compound  space group  system  method  mean atomic volume [Å³/atom]  measured
NbPt2Al  P4/mmm  -  MS-B86bl  15.1  -
Eu2O2Se  P-3m1  -3% uniaxial strain along [11-20]  HSE  18.0  -
B2 FeV  -  -3% (001) biaxial strain  GGA-PBEsol  11.2  unstrained FeV (Pm-3m): volume 12.32 Å³/atom (diffraction)
Si2GeSn  Fmm2  -  GFN1-xTB (tight binding)  25.9  -
AuAs3O8  C2/m  -  r²SCAN+rVV10  13.9  -
fluorite-type NiSi2  -  uniaxial [110] strain of +2%  GFN1-xTB (tight binding)  15.0  unstrained NiSi2 (Fm-3m): volume 13.17 Å³/atom (diffraction)
PdIn  R-3m  -  LAK  18.8  -
Ga2Al2As2PSb  P2  -  GGA-PBEsol  23.5  -